Computed values

According to GGA-PBE, Al4GeO8 (C2/m) has a hole mass (harmonic mean over directions) of 4.163 m_e. At the LDA level, a sheet of ReAg2Cl6 (R-3) (1 layer) shows an electron affinity of 5.9 eV. According to PBE+D3(BJ), a sheet of HfSnS4 (C2/m) (2 layers) has a mean distance to the nearest neighbour of 2.549 Å, a height between the outermost atoms of 8.789 Å and a mean spacing of the layers of 5.845 Å. According to r²SCAN, the (110) surface of SnGe (F-43m) (6.5 Å film, hydrogen-capped) has an ionization potential of 4.8 eV. According to GGA-PBEsol, a neutral native Si interstitial (Si_{i}) in Si4Ge3Sn (Pm, no. 6) (+0.75% biaxial strain in the (100) plane of the ordered structure, 32-atom supercell, referenced to the pure elements) (remark: doubtful: it includes the strain energy of another functional's geometry) has a defect formation energy of 2.5 eV. According to LDA, Zn4CdS3Se2 (Cm, no. 8) has a volume of 21 Å³ per atom. According to GGA-PBE, InAgAu3 (11-20) (P3m1, no. 156) (4.6 Å thick) (remark: doubtful) has a density of states within about 0.2 eV of the Fermi level of 0.280 states/eV per atom. According to MS2, the (001) surface of FeB-type TiSi (Pnma) (12.3 Å film) (remark: doubtful: it includes the strain energy of another functional's geometry) has a surface energy of 2.6 J/m². At the HSE06@PBE level, Zn4Sn2SiGeN8 (P1) shows a computed band gap of 2.6 eV. At the GGA-PBE level, calcium fluoride (P42/mnm, no. 136) shows a lattice constant a of 5.235 Å, a lattice constant c of 3.584 Å, a density of 2.639 g/cm³, a mean distance to the nearest neighbour of 2.274 Å and a mean distance from Ca to its 6 nearest neighbours of 2.286 Å. Experimentally, CaF2 (Fm-3m) has a density of 3.18 g/cm³ (natural). According to GGA-PBE, LiAgI2O6 (P3) has a static permittivity of 8. According to GGA-PBE, nickel has a volume of 11 Å³ per atom. As measured, it has a volume of 10.94 Å³/atom (diffraction). At the r²SCAN level, Lu replacing Th (Lu_{Th}) in BiThSe (P4/nmm, no. 129) (substitution level 1/8) shows a lattice constant a of 4.364 Å, a lattice constant c of 8.842 Å, a mean distance from the doped site to its 9 nearest neighbours of 3.205 Å and a change in volume per atom of -0.897 %. According to HSE06@PBE, the (100) surface of InGaTe5 (I-4) (7.9 Å film) has an ionization potential of 5.7 eV. According to LDA, the neutral Al vacancy (V_{Al}) in AlScN2 (Pna21, no. 33) (32-atom supercell, referenced to the pure elements) (remark: doubtful: it includes the strain energy of another functional's geometry) has a defect formation energy of 9.8 eV. At the rVV10 level, HfTiGe2Te8 (Cm) shows an energy of formation of -0.4 eV per atom. At the rigid-ion Morse (force field) level, Al2GeSiO7 (010) (Cm, no. 8) (3.9 Å thick) shows a surface energy of 2.7 J/m². At the HSE06@PBE level, monoclinic zirconium dioxide (001) (7.8 Å thick) shows a computed band gap of 5.8 eV. Experimentally, bulk ZrO2 (P21/c) has a band gap of 5.5 eV. According to GGA-PBEsol, AlScY2O6 (R-3, no. 148) has a hole mass (harmonic mean over directions) of 0.974 m_e, a shear modulus (Hill average) of 79.37 GPa, a Young's modulus (Hill average) of 203.5 GPa, an elastic constant C11 of 337.6 GPa and an elastic constant C12 of 139.5 GPa. According to LAK, Pd3CoGe2Si2 (Pm, no. 6) has a density of states within about 0.4 eV of the Fermi level of 0.286 states/eV per atom. At the PET-OMat-S+D3(BJ) (machine-learned potential) level, InAgBr4 (P21/c, no. 14) shows a bulk modulus of 27 GPa. According to PET-OMat-S (machine-learned potential), the (010) surface of CoNiGeSi (Pmn21) (15.9 Å film) has a surface energy of 1.8 J/m². At the WC level, Co replacing Cu (Co_{Cu}) in Cu2Th (P6/mmm, no. 191) (doped with 16.7% cobalt) shows a density of states within about 0.4 eV of the Fermi level of 0.784 states/eV per atom. At the GGA-PBE level, MoHfN2 (11-20) (P-6m2, no. 187) (3.6 Å thick) shows a surface energy of 1.4 J/m².